Simulation summary

- InAsO4 in I41/a: SevenNet-l3i5 (machine-learned potential) C44 27.36 GPa, isotropic Poisson ratio (VRH) 0.362, polycrystalline longitudinal elastic wave velocity vl 5.623 km s⁻¹, transverse acoustic velocity vT in polycrystalline form 2.612 km s⁻¹, Debye temperature from elastic constants 389.4 K
- Hf4RhZn in P4/mmm: MACE-MPA-0 (machine-learned potential) formation energy -0.41 eV/atom
- magnesium thiogallate (MgGa2S4) in P-42m, tetragonal: PET-OMat-S (machine-learned potential) softest optical mode frequency at q = 0 (negative if unstable) 96.77 cm⁻¹
- cobalt disilicide (CoSi2) in I4/mcm, tetragonal, under 3 GPa pressure: r2SCAN calculated E_gap 0.00 eV
- AgAlGeSe2S2 in C2: TM (remark: doubtful) harmonic average of the effective mass of holes over crystal directions 1.149 m_e
- InAlB2P4 in Pmm2: PBEsol modulus of rigidity (Hill average) 64.41 GPa, E_VRH 161.2 GPa, isotropic Poisson ratio (VRH) 0.251, Vickers hardness (empirical model) 9.726 GPa, polycrystalline longitudinal elastic wave velocity vl 7.343 km s⁻¹
- SrCuAs in P63/mmc, hexagonal: PBEsol incompressibility 65 GPa
- cadmium cyanamide (CdCN2) in R-3m, rhombohedral, uniaxially strained by +1.5% along [1-100]: PBEsol volume 13.2 Å³ per atom; vs experimental value: unstrained CdCN2 (R-3m): volume 13.10 Å³/atom (diffraction)
- MgMoCl6 in R-3: HSE06 C44 23.18 GPa, largest atomic spin magnetic moment 1.527 μ_B, isotropic Poisson ratio (VRH) 0.201, polycrystalline longitudinal elastic wave velocity vl 4.126 km s⁻¹, transverse acoustic velocity vT in polycrystalline form 2.523 km s⁻¹, Debye temperature from elastic constants 289.9 K
- Ni4AuSn3 in P4/mmm: r²SCAN+rVV10 density of states within about 0.2 eV of the Fermi energy 0.411 states/eV per atom
- In3AlN4 in Cm: HSE06 volume 14.7 Å³ per atom
- ZnSe in R3m: r2SCAN lattice parameter a 4.001 Å, lattice parameter c 49.24 Å, mass per unit volume 5.268 g/cm³, mean nearest-neighbor separation 2.453 Å; vs experimental value: ZnSe (zincblende, F-43m): density 5.262 g/cm³
- CdHgZn2Te4 in R3m, rhombohedral: PBEsol (remark: doubtful) lattice thermal conductivity κL along c at room temperature 1.298 W m-1 K-1
- Ti2WNi in Fm-3m, cubic: LDA density of states within about 0.2 eV of the Fermi energy 0.468 states/eV per atom, mean carrier speed at the Fermi energy 3.214 10⁵ m/s
- BiGaO3 in Cm, monoclinic, under 9 GPa pressure: r2SCAN lattice parameter a 5.161 Å, cell parameter along the b axis 5.154 Å, lattice parameter c 4.493 Å, mass per unit volume 9.081 g/cm³, mean nearest-neighbor separation 1.938 Å, smallest first-neighbour distance of oxygen 1.810 Å
- Ge4SSe2Te in R3m: r2SCAN formation energy -0.12 eV/atom
- BaW2O6 in C2/m: PET-MAD-S 1.6 (machine-learned potential) incompressibility 105 GPa
- Ta3VC2 in Pm, on the lattice of Ta3NbC2: SCAN calculated E_gap 0.00 eV
- Ta2V2Si4SbP3 in I4mm, tetragonal: SevenNet-0 (machine-learned potential) modulus of rigidity (Hill average) 45.33 GPa, E_VRH 124.0 GPa, max. Γ phonon freq. (computed cell) 439.1 cm⁻¹, isotropic Poisson ratio (VRH) 0.368, polycrystalline longitudinal elastic wave velocity vl 5.477 km s⁻¹, transverse acoustic velocity vT in polycrystalline form 2.503 km s⁻¹
- Ta2W2Mo in C2/m: r2SCAN lattice parameter a 13.26 Å, cell parameter along the b axis 4.502 Å, lattice parameter c 2.804 Å, mass per unit volume 16.57 g/cm³, mean nearest-neighbor separation 2.744 Å, cell angle beta (conventional cell) 98.64 °
- MgYIr2In2 in P-3m1: PBEsol volume 19.3 Å³ per atom
- CaAuLi in Imm2, at 3 GPa: r²SCAN+SOC density of states within about 0.2 eV of the Fermi energy 0.439 states/eV per atom
- antimony(III) oxyfluoride (SbOF) in Pna21, orthorhombic: HSE06+D3(BJ) calculated E_gap 4.67 eV
- RbAg3Te2 in P-3m1, trigonal, +1.6% equibiaxial strain in (0001): HSE06 calculated E_gap 2.44 eV